Computed values

Bi5GeS5 (space group C2/m) by WC (remark: doubtful: it includes the strain energy of another functional's geometry) => ΔH_f -0.22 eV atom⁻¹
PtVGeSi (space group P4mm) by r²SCAN => cell volume per atom 14.5 Å³/atom
PdS6Br2 (space group P-1), +1% uniaxial strain along [001], other dimensions held by PBEsol => computed lowest direct band-gap energy E_dir 0.931 eV
C4H12Cl2CoN20 (space group P4nc), at 8 GPa by r²SCAN => maximum site-projected spin moment 0.877 μB
AlGaNb2O8 (aluminum gallium niobium oxide) (space group Cm), +0.5% uniaxial strain along [001] by r²SCAN => cell volume per atom 12.1 Å³/atom
ordered Ta3W0.5Mo0.5 (space group I4/mmm), +1% biaxial strain in the (110) plane by r²SCAN => relative change in the (110) interplanar spacing -1.192 %
Ba5Mg (space group P-62m) by PBEsol (remark: without LO-TO splitting) => highest optical phonon frequency at Γ 112 1/cm
alpha-Bi2SeO5 by r2SCAN+rVV10 => ΔH_f -1.26 eV atom⁻¹; vs measured: formation enthalpy -902.5 kJ/mol (polycrystal, 298.15 K, solution calorimetry)
Ti2HfVN4 (titanium hafnium vanadium nitride) (space group R3m), -3% biaxial strain in the (0001) plane by MACE-MPA-0 (machine-learned potential) => energy relative to the unstrained structure 22.05 meV/atom, ⟨σ_∥⟩ (tension positive) -12.00 GPa
Sn2ZnCdTe4 (tin zinc cadmium telluride) (space group P3m1), +2% biaxial strain in the (0001) plane, other dimensions held by HSE06 => computed lowest direct band-gap energy E_dir 0.747 eV
AgCuS (copper silver sulfide) (space group Cmcm), -1% biaxial strain in the (001) plane by HSE06 => computed lowest direct band-gap energy E_dir 0.781 eV; vs measured: unstrained AgCuS (room-temperature orthorhombic (beta), Cmc21): band gap 1.25 eV (powder, 300 K, diffuse reflectance)
Mg2CuInSe4 (magnesium copper indium selenide) (space group P1), P1 order with 50% unlike pairs by r²SCAN => E − E(Cm order, 46% unlike pairs) 9.600 meV/atom
LaMn7O12 (lanthanum manganese oxide) (space group Im-3), at 2 GPa by r²SCAN => cell volume per atom 10.3 Å³/atom
SnC (tin monocarbide) (space group P63/mmc) by LDA (remark: doubtful: the gap is so narrow that the bands may be crossed or inverted) => computed E_g 0.07 eV
Fe-Pt-Ni compound Fe3Pt2Ni (space group C2/m), at 9 GPa by HSE06 => density of electronic states g(E) within roughly 0.2 eV on either side of the Fermi level 0.412 states/eV per atom, spin polarisation near the Fermi level -41.95 %, maximum site-projected spin moment 3.409 μB
KAu2P (space group I-42d), -1.5% biaxial strain in the (001) plane by r²SCAN => relative change in the (001) interplanar spacing 1.089 %
Ga6AlN2As5 (space group Cm) by PET-OMAD-S (machine-learned potential) => cell volume per atom 18.8 Å³/atom
IrPd5Si3 (iridium palladium silicide) (space group I-4m2) by r2SCAN+rVV10 => ΔH_f -0.65 eV atom⁻¹
Mg2Mn2S3Se (space group Cm), +2% uniaxial strain along [001] by PBEsol => total magnetic moment per atom 0.00 μ_B/atom
Sr2Ca3Pt2 (space group C2/m) by r²SCAN => B_0 30 GPa
MgZr4N5 (magnesium zirconium nitride) (space group Immm), +3% biaxial strain in the (001) plane by PBEsol => cell volume per atom 12.1 Å³/atom
BaAl2Fe2O7 (barium aluminum iron oxide) (space group P63/m), at 4.5 GPa by PBEsol => Hill shear modulus 65.93 GPa, E_Hill 174.2 GPa, stiffness matrix element C11 242.4 GPa, stiffness matrix element C12 130.4 GPa, stiffness matrix element C13 104.7 GPa, stiffness matrix element C33 300.2 GPa
Si2H7NS (space group Cc) by HSE06 (remark: doubtful) => m_h* (harmonic average over directions) 1.702 mₑ
UCd2O5 (uranium cadmium oxide) (space group C2/c), +3% biaxial strain in the (001) plane, other dimensions held by HSE06 => computed E_g 3.89 eV
MgCd2ZnSe4 (magnesium cadmium zinc selenide) (space group P-42m) by HSEsol => computed E_g 2.08 eV
Sr3NiO4 (strontium nickel oxide) (space group Pm-3m) by MACE-MPA-0 (machine-learned potential) (remark: not the ground state) => lowest optical phonon frequency at Γ (imaginary shown as negative) -230.1 1/cm
GeSi10C5 (space group P3m1), at 4 GPa by GFN1-xTB (tight binding) => cell volume per atom 13.3 Å³/atom
VPbO2 (vanadium lead oxide) (space group R-3m) by PBEsol => density of electronic states g(E) within roughly 0.2 eV on either side of the Fermi level 1.007 states/eV per atom, avg. Fermi velocity v_F 2.055 10⁵ m/s, spin polarisation near the Fermi level 90.71 %
tetragonal strontium titanium trioxide, -1% biaxial strain in the (001) plane by PBEsol => energy relative to the unstrained structure 2.655 meV/atom, ⟨σ_∥⟩ (tension positive) -3.377 GPa
ordered Hf1.5Ti0.5N (space group Amm2) by HSEsol => density of electronic states g(E) within roughly 0.2 eV on either side of the Fermi level 0.312 states/eV per atom
CrAuSe4 (chromium gold selenide) (space group P2/m), spins parallel by PBEsol => total magnetic moment per atom 0.48 μ_B/atom
NbCo2 (space group I41/amd) by PBEsol => ΔH_f -0.19 eV atom⁻¹; vs measured: NbCo2 (Fd-3m): formation enthalpy -13.7 kcal/mol (298 K)